Formula & Symmetry & Theory & Formation energy [eV/atom] & observed \\
\hline
C15 ScIr$_2$ & Fd$\bar{3}$m & vdW-DF3-opt2 & -0.74 & formation enthalpy -198.9 kJ/mol (powder, direct synthesis calorimetry) \\
Li$_2$In$_2$SiS$_6$ & Cc & rev-vdW-DF2 & -0.92 & - \\